| Formula | Symmetry | System | Functional | Remark | Result | experiment |
|---|---|---|---|---|---|---|
| Sn2Ge5Si | R3m | -2% biaxial strain in the (0001) plane | DFT-PBEsol | - | unit cell dimension a 4.034 Å; length of lattice vector c 41.71 Å; D_calc 5.327 g/cc; average nearest-neighbor distance ⟨dNN⟩ 2.495 Å; shortest center-to-vertex distance in the Sn coordination polyhedron 2.577 Å; longest Sn bond length in the first coordination shell 2.715 Å | - |
| ordered MgS0.75Te0.25 | No. 156 | - | GW (G₀W₀@PBE) | - | theoretical VBM–CBM gap 2.8 eV | - |
| ordered In0.5Ga0.5S0.25Se0.75 | No. 156 | at 1 GPa | PBE+D2 | - | theoretical VBM–CBM gap 0.6 eV | - |
| magnesium phosphide | No. 164 | - | PBE+D3 | - | V/N 19 Å³ per atom | Mg3P2 (Pn-3m): volume = 20.75 Å³/atom (diffraction) |
| WNb2ReS8 | Pmm2 | -2% biaxial strain in the (001) plane | r2SCAN+D3(BJ) | - | unit cell dimension a 3.160 Å; cell parameter along the b axis 11.98 Å; length of lattice vector c 5.628 Å; D_calc 6.331 g/cc; average nearest-neighbor distance ⟨dNN⟩ 2.403 Å; shortest center-to-vertex distance in the W coordination polyhedron 2.400 Å | - |
| Lu4PdCd | No. 216 | - | DFT-PBEsol | - | D_calc 10.69 g/cc; average nearest-neighbor distance ⟨dNN⟩ 2.912 Å; unit cell dimension a 13.17 Å; ⟨d⟩ from the Pd site to its 6 NNs 2.775 Å | a = 13.386 Å (Guinier powder X-ray diffraction) |
| ordered Ta0.25Nb0.75Se2 | No. 10 | -1.5% uniaxial strain along [100] | GFN1-xTB (tight binding) | - | D(E) averaged from about 0.4 eV below to about 0.4 eV above EF 1.246 states/eV per atom; energy difference ΔE with respect to the unstrained lattice 1.491 meV per atom; tension-positive uniaxial stress -1.538 GPa | - |
| Li2PdO2 | No. 71 | -2.25% uniaxial strain along [010] | DFT-PBEsol | - | εs 12 | - |
| PbMg2N2 | P-3m1 | on the lattice of CaMg2N2 | hybrid DFT (HSE06) | doubtful: the step to a band edge, which was taken from another method's bands, may not hold here | theoretical Eg^dir 0.817 eV | - |
| iron palladium | No. 166 | - | DFT-PBE | - | magnetic moment 1.6 μ_B/atom | Fe0.5Pd0.5 (alloy, Fm-3m): saturation moment per atom = 1.586 μB |
| boron nitride | No. 187 | +1% uniaxial strain along [11-20] | HSE06@PBE | - | theoretical Eg^dir 5.797 eV | BN (hexagonal (layered), P63/mmc): smallest direct gap = 6.42 eV (film, 300 K, photocurrent excitation spectroscopy) |
| manganese tungstate | No. 13 | no spin | PBE+U | doubtful: the cell isn't fully relaxed | V/N 11 Å³ per atom | MnWO4 (P2/c): volume = 11.58 Å³/atom (diffraction) |
| ordered GeS0.125Se0.375Te0.5 | No. 6 | +2.4% uniaxial strain along [010], other dimensions held | HSE06@PBE | - | theoretical Eg^dir 0.852 eV | - |
| L11 CoPt | - | -4.5% uniaxial strain along [0001], other dimensions held | DFT-PBEsol | doubtful | energy difference ΔE with respect to the unstrained lattice 41.45 meV per atom | - |
| ordered W0.5Mo0.5Te2 | No. 187 | at 3 GPa | r2SCAN+rVV10 | - | harmonic mean of the directional hole effective masses 1.202 m0 | - |
| TiVN2 | No. 25 | -1% biaxial strain in the (010) plane | LDA (VWN) | - | theoretical VBM–CBM gap 0.0 eV | - |